DFT results

Compound  Space group  System  Method  Remark  Result  experiment
HgCd<sub>3</sub>S<sub>2</sub>Te<sub>2</sub>  #156  at 6 GPa  GGA-PBEsol  without LO-TO splitting  ω<sub>max</sub>(Γ) 308 cm^-1  -
PdV<sub>2</sub>C  #160  -  PET-OMat-S (machine-learned potential)  -  single-crystal elastic constant C44 52.01 GPa; polycrystalline Poisson's ratio ν (Hill average) 0.312; longitudinal sound speed in the polycrystalline material 6.250 km/s; shear sound speed (polycrystalline) 3.267 km/s; θ<sub>D</sub> from the mean sound velocity 475.7 K  -
WZ InP  -  uniaxial [1-100] strain of -0.75%  Vashishta (force field)  without LO-TO splitting  ω<sub>max</sub>(Γ) 359 cm^-1  unstrained InP (zinc blende, F-43m): highest zone-centre phonon 305 cm⁻¹ (single crystal, 300 K, Raman scattering)
ordered Sr<sub>0.5</sub>Ca<sub>0.5</sub>F<sub>2</sub>  #129  2:2 superlattice  HSE06+BSE  -  refractive index at 589 nm including excitonic effects 1.557  -
Zn<sub>2</sub>HgBeMg<sub>2</sub>Te<sub>6</sub>  #5  -  SCAN+rVV10  -  formation energy from the elements -0.54 eV/atom  -
AuCsSe<sub>3</sub>  #15  -  GGA-PBEsol  -  mean atomic volume 30.2 Å³ per atom  volume 31.67 Å³/atom (diffraction)
Cu<sub>2</sub>Mg<sub>3</sub>  #164  fixed Mg<sub>3</sub>Zn<sub>2</sub> cell  HSE  -  DOS within ~0.2 eV of E<sub>F</sub> 0.438 states/eV per atom  -
PdCuIn2  Fm-3m  -  LDA  -  mean atomic volume 16.3 Å³ per atom  -
ordered Ba<sub>0.25</sub>Sr<sub>0.75</sub>Te  #221  -  r²SCAN  -  formation energy from the elements -2.04 eV/atom  -
Sc2GaAlN4  P2/m  -  PET-OMat-S (machine-learned potential)  -  mean atomic volume 10.3 Å³ per atom  -
AlLiNa<sub>2</sub>I<sub>4</sub>  #139  -  PET-OMat-S (machine-learned potential)  -  single-crystal elastic constant C44 6.70 GPa; polycrystalline Poisson's ratio ν (Hill average) 0.265; longitudinal sound speed in the polycrystalline material 2.704 km/s; shear sound speed (polycrystalline) 1.529 km/s; θ<sub>D</sub> from the mean sound velocity 156.9 K  -
HgSiPH  P3m1  -  rev-vdW-DF2  without LO-TO splitting  ω<sub>max</sub>(Γ) 2078 cm^-1  -
CdAg<sub>2</sub>SiSSe<sub>3</sub>  #8  (001)-plane biaxial strain: +2%, cell clamped out of plane  HSE12  -  calculated E<sub>gap</sub> 1.68 eV  -
MgCaRb<sub>2</sub>As<sub>2</sub>  #115  -  N12  doubtful  average electronic part of the relative permittivity 6.879; direction-averaged n(0) 2.623  -
PbSr<sub>4</sub>Te<sub>4</sub>Se  #8  -  rev-vdW-DF2  doubtful: it includes the strain energy of another functional's geometry  formation energy from the elements -1.56 eV/atom  -
AuNa<sub>4</sub>Br<sub>3</sub>  #65  -  r²SCAN  -  mean atomic volume 26.2 Å³ per atom  -
AgLi<sub>4</sub>Y  #216  -  GGA-PBEsol  -  mean atomic volume 18.0 Å³ per atom  -
MnZnSi  P4/nmm  -  HSE  not the ground state; doubtful: the cell isn't fully relaxed  calculated E<sub>gap</sub> 0.00 eV  -
FePSe  #31  -  MACE-MPA-0 (machine-learned potential)  doubtful: it relaxed to a cell whose proportions differ from the given one's by over 8%  B<sub>0</sub> 112 GPa  -
CrWV<sub>4</sub>  #123  -  LAK  -  calculated E<sub>gap</sub> 0.00 eV  -
Ge<sub>5</sub>SSe<sub>3</sub>Te  #160  (0001)-plane biaxial strain: -1%  GGA-PBEsol  doubtful: it relaxed to a cell whose proportions differ from the given one's by over 8%  mean atomic volume 22.0 Å³ per atom  -
TiPt2Se5Te  Cm  at 3 GPa  TPSS  -  DOS within ~0.2 eV of E<sub>F</sub> 0.187 states/eV per atom  -
GaRhIrTi  #119  -  r²SCAN  -  formation energy from the elements -0.93 eV/atom  -
KTlS  P3m1  -  PBEsol on HSE06 bands with spin–orbit coupling  -  μ<sub>n</sub> (directional avg., T = 300 K) 95.12 cm2/V·s; μ<sub>e</sub>,ab (300 K) 95.13 cm2/V·s; electron mobility μ<sub>e</sub> in the c direction at 300 K 95.08 cm2/V·s  -
InY<sub>2</sub>Ge  #38  -  r²SCAN  -  resistivity ρ at 300 K 37.8 uOhm cm  -
Cd<sub>3</sub>Nb  #221  -  r²SCAN  -  crystallographic density D<sub>x</sub> 9.142 g/cm3; avg. NN distance r<sub>NN</sub> 3.023 Å; a 4.275 Å; mean bond length between the Cd site and its 12 nearest neighbours 3.023 Å  a = 4.215 Å (diffraction)
PbSrTeO<sub>6</sub>  #149  -  r²SCAN  -  mean atomic volume 15.3 Å³ per atom  -
Ir2Cu2Rh  C2/m  -  r²SCAN  -  mean bond length between the Rh site and its 12 nearest neighbours 2.642 Å  -
PtCo<sub>4</sub>Sc<sub>5</sub>  #123  -  LDA  -  DOS within ~0.2 eV of E<sub>F</sub> 0.616 states/eV per atom; DOS spin polarization near E<sub>F</sub> 18.09 %; largest local spin magnetic moment μ<sub>spin</sub> 0.448 Bohr magnetons  -
chalcopyrite BeSiN<sub>2</sub>  -  (100)-plane biaxial strain: +1.5%  PET-OMat-S (machine-learned potential)  -  strain energy 4.754 meV per atom; average in-plane normal stress (+ tensile, − compressive) 5.891 GPa  -
1T-SnSe<sub>2</sub>  #164  -  LDA  -  lowest zone-center optical phonon frequency (negative if imaginary) 129.4 cm^-1  -
WIr4Al5  P4/mmm  -  r²SCAN  -  mean atomic volume 13.7 Å³ per atom  -